Al8Fe4Ca [I4/mmm, no. 139] by DFT-r2SCAN => V/N 15 Å3/atom
cubic double perovskite MoZnSr2O6, spin-unpolarized by DFT-r2SCAN => V/N 12 Å3/atom; vs expt.: MoZnSr2O6 (I4/m): volume = 12.46 Å³/atom (diffraction)
Cd3Ga2S6 [R3] by r2SCAN+rVV10 => V/N 24 Å3/atom
SiTe [Cmc21, no. 36] by r2SCAN+rVV10 => V/N 29 Å3/atom
Rh2Co [Immm, no. 71] by DFT-r2SCAN => V/N 13 Å3/atom
Ba3LaC2N4F5 [Cm, no. 8] by DFT-HSE06 => V/N 16 Å3/atom
AgCa [Cmcm, no. 63] by DFT-r2SCAN => V/N 27 Å3/atom; vs expt.: volume = 27.22 Å³/atom (diffraction)
TiFeO3 [Cc, no. 9] by r2SCAN+U => V/N 11 Å3/atom; vs expt.: TiFeO3 (R-3): volume = 10.53 Å³/atom (diffraction)
Bi3AcS6 [P21/m, no. 11] by r2SCAN+rVV10 => V/N 27 Å3/atom
VY3O6 [Cmc21, no. 36] by r2SCAN+U => V/N 13 Å3/atom
HgZn2SeS2 [Cmc21] by r2SCAN+rVV10 => V/N 22 Å3/atom
Ga3FeMn2 [P4/mmm, no. 123] by DFT-r2SCAN => V/N 14 Å3/atom
CuCaP [P63/mmc, no. 194] by DFT-r2SCAN => V/N 18 Å3/atom
K2PtCl6-type K2SiH6 by DFT-r2SCAN => V/N 13 Å3/atom
Sr3B2O6 [R-3c, no. 167] by DFT-r2SCAN => V/N 13 Å3/atom; vs expt.: volume = 13.48 Å³/atom (diffraction)
C36 HfZn2 [P63/mmc] by DFT-r2SCAN => V/N 16 Å3/atom; vs expt.: HfZn2 (Fd-3m): volume = 16.34 Å³/atom (diffraction)
wadsleyite-type Co2SiO4 by DFT-HSE06 => V/N 10 Å3/atom; vs expt.: volume = 9.87 Å³/atom (diffraction)
ZnCoMg [Imma, no. 74] by DFT-r2SCAN => V/N 14 Å3/atom
V3PaO6 [R3, no. 146] by DFT-r2SCAN => V/N 12 Å3/atom
corundum-type Nb2Mg4O9 by DFT-r2SCAN => V/N 11 Å3/atom; vs expt.: volume = 10.79 Å³/atom (diffraction)
SnMn [P6/mmm, no. 191] by DFT-r2SCAN => V/N 20 Å3/atom
Li2RuO3 [C2/m] by DFT-r2SCAN => V/N 9 Å3/atom
PdAsS [P213, no. 198] by DFT-r2SCAN => V/N 18 Å3/atom; vs expt.: volume = 17.56 Å³/atom (diffraction)
SrMg2Ga2N4 [Cm] by DFT-r2SCAN => V/N 13 Å3/atom